Calculated properties

According to DFT-PBE, orthorhombic RuNiSi₂ (Pmn2₁, No. 31) (remark: without LO-TO splitting) has a highest Γ-point phonon frequency of 495 1/cm.

According to DFT (LDA), BaPbTi2O6 (I4mm) (remark: doubtful: it includes the strain energy of another functional's geometry) has a formation energy from the elements of -2.99 eV/atom.

According to SevenNet-0 (machine-learned potential), the (100) surface of TiGeSi (C2/c) (6.4 Å film) has a surface formation energy of 1.16 J/m2.

At the DFT (LDA) level, a substitutional Mn impurity at the Ir site in A15 V₃Ir (Pm3̄n, No. 223) (substituted fraction x = 1/8) shows a length of lattice vector a of 4.683 angstrom, an average distance from the impurity site to the 12 nearest atoms of 2.574 angstrom and a volume change per atom of -0.942 %.

According to hybrid DFT (HSE06), a nanosheet of thallium(I) oxide has an ionisation energy of 5.20 eV.

According to SevenNet-l3i5 (machine-learned potential), monoclinic TiNbGeSi₃ (C2, No. 5) has a volume per atom of 14.9 Å³ per atom.

At the DFT-PBEsol level, S substituting for N (next to 2 Hf, 1 Ti and 3 Zr) in HfZr2TiN4 (P2/m) (25% S) shows a density of states within about 0.4 eV of the Fermi energy of 0.355 states/eV per atom.

According to SevenNet-0 (machine-learned potential), a neutral Au-site vacancy in β′-ZnAu (in the gold-rich limit, using a cell of 32 atoms) has a formation energy of 0.27 eV.

As measured, undoped WSe2 (P63/mmc) has a band gap of 1.2 eV (indirect). At the AM05 level, a neutral H interstitial in 2H-tungsten diselenide (P6₃/mmc, No. 194) (24-site supercell) shows a computed largest gap near E_F of 0.560 eV and a computed gap between the highest occupied and lowest unoccupied levels of 0.000 eV.

As measured, Cd (hcp, P63/mmc) has a work function of 4.08 eV. At the PBE+D3 level, a (101̄0)-oriented surface of hcp cadmium (P6₃/mmc, No. 194) (7.6 Å slab) shows a work function of 3.91 eV.

Experimentally, MgCo6Ge6 (P6/mmm) has a volume of 13.27 Å³/atom (diffraction). According to DFT (r2SCAN), hexagonal MgCo₆Ge₆ (P6/mmm, No. 191) has a volume per atom of 12.8 Å³ per atom.

At the DFT-PBE level, monoclinic Tl₂ZnI₄ (P2₁, No. 4) shows a mean nearest-neighbour distance of I of 2.648 angstrom.

At the revTPSS level, a (0001)-oriented film of silica (ca. 9 Å thick, outermost oxygen exchanged for selenium) shows a computed minimum direct band gap of 2.681 eV.

At the DFT-PBEsol level, a (110)-oriented surface of Heusler MnAu₂Al (4.4 Å slab) shows a mean nearest-neighbour distance of 2.695 angstrom, a distance between the top and bottom atomic planes of the slab of 2.300 angstrom and a minimum atomic pair distance r_min of 2.674 angstrom.

At the SevenNet-0 (machine-learned potential) level, a substitutional Sn impurity at the In site in rhombohedral indium fluoride (R3̄c, No. 167) (substituted fraction x = 1/8) shows a substitutional energy of 0.11 eV.

According to HSE06@PBE, a (010)-oriented surface of monoclinic strontium sulfite (P2₁/m, No. 11) (13.1 Å slab) has an ionisation energy of 6.83 eV.

At the hybrid DFT (HSE06) level, a substitutional C impurity at the N site (site 3 of 3) in tetragonal InGa₃Al₂N₆ (P4̄m2, No. 115) (16.7% C doping) shows a computed gap between the highest occupied and lowest unoccupied levels of 0.000 eV.

At the MACE-MPA-0 (machine-learned potential) level, trigonal BaNbSbO₆ (P312, No. 149) shows a Voigt–Reuss–Hill shear modulus of 35.63 GPa, a Young's modulus (Voigt–Reuss–Hill average) of 92.90 GPa, a highest Γ-point phonon frequency of the simulation cell of 683.3 1/cm, a Poisson's ratio (Voigt–Reuss–Hill average) of 0.303, a polycrystalline longitudinal sound velocity of 5.023 km/s and an aggregate shear-wave velocity V_S of 2.668 km/s.

At the HSEsol level, a (112̄0)-oriented surface of rhombohedral InAlAsSb (R3m, No. 160) (6.5 Å slab) shows a computed minimum direct band gap of 0.936 eV.

According to r2SCAN+D3(BJ), monoclinic HfPt₃S₃Se₅ (Pm, No. 6) has a hole effective mass m_h* harmonically averaged over directions of 2.294 m0.

At the PET-OMat-S (machine-learned potential) level, trigonal Hf₂ZrCN₂ (P3̄m1, No. 164) shows a wavenumber of the lowest-lying optical phonon at the Brillouin zone centre (negative if imaginary) of 109.9 1/cm.

According to DFT-PBE, GaAl2Sb3 (P3m1) has a length of lattice vector a of 4.406 angstrom and a unit cell dimension c of 10.77 angstrom.

According to DFT-PBE, a (101)-oriented surface of tetragonal bismuth oxytelluride (I4/mmm, No. 139) (3.8 Å slab) has a conduction band minimum below the vacuum level of 3.69 eV.

According to DFT-PBE, a (100)-oriented film of MnVO₄ (~10 Å thick ({110} of the parent tetragonal lattice), outermost O replaced by S) has a work function of 5.90 eV.

According to optB88-vdW, neutral antisite Al on the Ti sublattice in rhombohedral TiAlC₂ (R3̄m, No. 166) (28-site supercell) has a density of states within about 0.4 eV of the Fermi energy of 0.442 states/eV per atom.

In experiments on bulk Cu2O (Pn-3m), the band gap is 2.0 eV (0 K). At the HSEsol level, the (111) surface of Cu2O (Pn-3m) (9.8 Å film) shows a computed bandgap of 1.90 eV.

At the DFT (LDA) level, the (010) surface of Cd2ZnSeTe2 (Imm2) (8.7 Å film) shows a mean nearest-neighbour distance of 2.584 angstrom, a distance between the top and bottom atomic planes of the slab of 7.179 angstrom and a minimum atomic pair distance r_min of 2.441 angstrom.

As measured, SnS2 (P-3m1) has a band gap of 2.27 eV (monolayer). At the HSE06@PBE level, a sheet of 2H-SnS2 (P-3m1) (2 layers) shows a computed bandgap of 2.31 eV.

According to DFT-PBEsol, tetragonal TaNbRu₂ (P4/mmm, No. 123) has a density of states within about 0.2 eV of the Fermi energy of 0.841 states/eV per atom, a mean Fermi speed of 4.140 10⁵ m/s, a Voigt–Reuss–Hill shear modulus of 91.91 GPa, a Young's modulus (Voigt–Reuss–Hill average) of 246.1 GPa, a single-crystal elastic constant C11 of 438.4 GPa and a single-crystal elastic constant C12 of 150.5 GPa.

According to DFT (LDA), a (100)-oriented surface of monoclinic TiW₃ (C2/m, No. 12) (4.5 Å slab) has a work function of 4.56 eV.

When GeSe (Pnma) is measured, the electron affinity is 4.27 eV (ionisation energy less the band gap). At the vdW-DF-C09 level, a nanosheet of rhombohedral germanium selenide (2L) (remark: doubtful) shows a conduction band minimum below the vacuum level of 4.50 eV.

At the DFT-PBEsol level, tetragonal BaIr₂P₂ (I4/mmm, No. 139) shows a density of states within about 0.4 eV of the Fermi energy of 0.461 states/eV per atom.